First-principles data

Pb2Zn2SeSTe2 (Pm) by N12 -> calculated E_g^dir 1.115 eV
K4SiCN4 (C2/m) by r2SCAN+SOC -> calculated E_g^dir 1.588 eV
Al6PAs4Sb (Pmm2) by MN12-SX -> calculated E_g^dir 1.726 eV
SnPbSi2O8 (Cmm2), on the lattice of SnGeSi2O8 by DD-RSH-CAM -> calculated E_g^dir 5.249 eV
Sr3PbO4 (Amm2), (100) plane strained biaxially by +4.5%, remaining dimensions unchanged by MGGAC -> calculated E_g^dir 2.519 eV
InAl3P3Sb (Pmm2), (001) plane strained biaxially by +3%, remaining dimensions unchanged by PBEsol -> calculated E_g^dir 0.862 eV
NaLiCdO2 (C2/m) by LDA -> calculated E_g^dir 1.055 eV
Rb2K2Sr3CaP4 (Fmm2) by HSE06 -> calculated E_g^dir 1.901 eV
CsKLi2ZrSe4 (P2), -3% uniaxial deformation along [100], cell otherwise fixed by HSE06 -> calculated E_g^dir 3.428 eV
RbBrF6 (R-3m) by LDA -> calculated E_g^dir 3.645 eV
ordered Ga0.5Al0.5N (I-42d), -2.25% (001) biaxial strain by PBEsol -> calculated E_g^dir 2.945 eV
HgSiAsH (P3m1), at the lattice parameters of HgSiPH by HSE06 -> calculated E_g^dir 2.031 eV
ordered Si0.5Ge0.5 (P6_3mc), +1% (10-10) biaxial strain by LMBJ -> calculated E_g^dir 1.188 eV
Ti2Pt2GeSi (R3m), -2.25% uniaxial deformation along [0001], cell otherwise fixed by r2SCAN -> calculated E_g^dir 1.426 eV
BaPb2V6O18 (C2), sheared by +1.5% between the [001] and [010] axes by r2SCAN -> calculated E_g^dir 2.917 eV
Cs2ZrBr5I (I4mm) by evGW@r2SCAN -> calculated E_g^dir 5.597 eV
AcCuOTe (P4/nmm), (001) plane strained biaxially by +2%, remaining dimensions unchanged by DD-RSH-CAM -> calculated E_g^dir 2.725 eV
Sr3Sc2O5S (P4/mmm) by r2SCAN+D3(BJ) -> calculated E_g^dir 4.111 eV
MgYNS (P4/mmm) by r2SCAN -> calculated E_g^dir 1.352 eV
CsNaHgO2 (I4mm) by TASK -> calculated E_g^dir 3.485 eV
BeHg3TeS3 (R3m), -0.8% uniaxial strain along [1-100] by DD-r2SCANH -> calculated E_g^dir 1.339 eV
GaAl2N3 (Imm2) by WC -> calculated E_g^dir 3.342 eV; vs expt.: GaAl2N3 (alloy, P63mc): band gap = 4.87 eV (film, optical transmittance and reflectance)
Ag3SeF (R3) by DD-r2SCANH -> calculated E_g^dir 1.717 eV
Ba2Zn2AsSbF2 (P4mm), -0.5% uniaxial strain along [100] by HSE06 -> calculated E_g^dir 0.556 eV, strain energy E_s 0.154 meV/atom, applied uniaxial stress (σ > 0 for tension) -0.432 GPa
TiPtSi (F-43m), at 12 GPa by GLLB-SC -> calculated E_g^dir 2.452 eV
MgCdSSe (P3m1), +2% (0001) biaxial strain by evGW0@r2SCAN -> calculated E_g^dir 2.642 eV
CsNaZn2P2 (P-3m1) by vdW-DF3-opt2 -> calculated E_g^dir 0.855 eV
Ca2BiBr (R-3m), +2% uniaxial deformation along [0001], cell otherwise fixed by MN15 -> calculated E_g^dir 1.766 eV
Hf2TiS5Se (Cm), +4.5% uniaxial deformation along [100], cell otherwise fixed by HSE06+D3(BJ) -> calculated E_g^dir 1.181 eV, strain energy E_s 5.930 meV/atom, applied uniaxial stress (σ > 0 for tension) 1.761 GPa
cinnabar-type CdTe (P3121), +1% uniaxial strain along [1-100] by r2SCAN -> calculated E_g^dir 0.658 eV; vs expt.: unstrained CdTe (F-43m): band gap = 1.47 eV (direct)
Nb4Ir4Ga2BiSb (I-4) by HSE06 -> calculated E_g^dir 1.038 eV
MgCd2ZnSTe3 (Amm2) by HSE06 -> calculated E_g^dir 1.215 eV